Computed values

compound, symmetry, case, functional, remark, result, lab value
orthorhombic VSn3O8, "Immm, No. 71", -, DFT (PBE), -, net moment 0.1 μB/atom, -
orthorhombic InAl2P3, "Cmc21, No. 36", "(100) face, 17.9 Å film", rev-vdW-DF2, -, calculated smallest direct gap 2.075 eV, -
triclinic MgMn4O6, "P-1, No. 2", "Fe_Mn (site 1 of 2), 1 in 12", r²SCAN+rVV10, doubtful: it includes the strain energy of another functional's geometry, substitution energy 1.3 eV, -
cubic ordered Cs0.5K0.5B3H3, "F-43m, No. 216", -, DFT (PBE), doubtful: it includes the strain energy of another functional's geometry, energy of mixing from KB3H3 and CsB3H3 in the Fm-3m structure 8.578 meV/atom, -
orthorhombic Sr2Si (distrontium silicide), "Pnma, No. 62", "P_Si, 25% P", DFT (PBE), -, calculated widest gap near the Fermi level 0.378 eV; calculated gap between filled and empty levels 0.000 eV, -
triclinic ordered Al0.625In0.125Ga0.25P0.75As0.25, "P1, No. 1", -, DFT (PBEsol), -, hole mass (harmonic mean over directions) 0.308 m_e; energy of mixing from In3GaP3As and Al3GaP3As in the Cm structure 5.043 meV/atom, -
rhombohedral CSi3, "R3m, No. 160", "(11-20) face, 3.4 Å film", DFT (PBE), -, mean distance to the nearest neighbour 1.919 Å; distance between the film's outermost nuclei 2.746 Å; shortest distance between two atoms 1.776 Å, -
spinel cadmium chromium selenide, -, "neutral Se_i, 28-atom cell", DFT-LDA, "doubtful: the moment doesn't fit the electron count, so bands are partly filled on this k-mesh", net spin moment of the cell 23.89 μB; largest spin moment on one atom 3.329 μB, -
monoclinic ordered Ge0.25Si0.75O2, "C2/m, No. 12", "N_O (site 1 of 3), 4.17% N", PBE+D3(BJ), -, calculated widest gap near the Fermi level 2.830 eV; calculated gap between filled and empty levels 0.684 eV, -
HfC, -, "(110) film, about 10 Å thick, with S for the outermost C", RPBE, -, work function 3.4 eV, -
C14 Laves phase CaLi2, -, "(10-10) face, 5.3 Å film", DFT (PBEsol), -, work function 2.9 eV, -
Nb3B2, P4/mbm, "(100) surface, 9.3 Å film", DFT (PBEsol), -, density of states within about 0.2 eV of the Fermi level 0.545 states/eV per atom, -
tetragonal K2AgBiSb2, "P-4m2, No. 115", "neutral V_Sb, 24-atom cell", PW91, doubtful, density of states within about 0.4 eV of the Fermi level 0.245 states/eV per atom, -
rhombohedral PdNi4, "R-3m, No. 166", "(10-11) face, 8.9 Å film", DFT (PBE), -, work function 4.8 eV, -
orthorhombic TiSiO4 (titanium orthosilicate), "Cmmm, No. 65", -, HSE06 hybrid DFT, -, calculated smallest direct gap 2.648 eV, -
Ga3AlO6, R3, -, WC, -, calculated widest gap near the Fermi level 2.925 eV; calculated gap between filled and empty levels 2.925 eV, "Al0.5Ga1.5O3 (alloy, monoclinic beta, C2/m): band gap = 5.15 eV (film, XPS energy loss onset)"
cubic Te (tellurium), "Pm-3m, No. 221", "neutral V_Te, 32-atom cell, from the pure elements", DFT (PBEsol), -, defect formation energy 0.4 eV, "Te (P3121): vacancy formation energy = 0.8 eV (single crystal, approximate, from quenched-in acceptor concentration attributed to vacancies, quenching)"
trigonal ordered Si2Ge0.5Sn0.5C, "P3m1, No. 156", -, GFN1-xTB (tight binding), -, elastic constant C33 189.6 GPa; elastic constant C44 33.40 GPa; highest zone-centre vibration of the computed cell 754.5 cm⁻¹; energy of mixing from Si4Ge3Sn and Si4C3Sn in the P3m1 structure 91.35 meV/atom, -
cubic CaH2 (calcium hydride), "Fm-3m, No. 225", "(110) face, 17.1 Å film", DFT-LDA, doubtful: it includes the strain energy of another functional's geometry, surface energy 0.7 J/m2, -
WMoTe4, -, sheet, LAK, doubtful: it includes the strain energy of another functional's geometry, energy of formation -0.1 eV/atom, -
rhombohedral IrSeTe, "R3, No. 146", "P_Te (site 2 of 2), 1 in 8", PET-OMAD-S (machine-learned potential), -, substitution energy -0.7 eV, -
Sc3AlIn2N6, Cm, -, PET-MAD-S 1.6+D3(BJ) (machine-learned potential), -, transverse speed of sound in a polycrystal 4.798 km/s; elastic Debye temperature 709.4 K, -
tetragonal ordered Be4CuMg0.5Cd0.5, "P-4m2, No. 115", "Pd_Cu, 1 in 8", r2SCAN meta-GGA, doubtful: it includes the strain energy of another functional's geometry, substitution energy -1.8 eV, -
SrSnO3, Imma, "N substituting for O (3-fold site), 1 in 24", SevenNet-0 (machine-learned potential), -, substitution energy 4.9 eV, -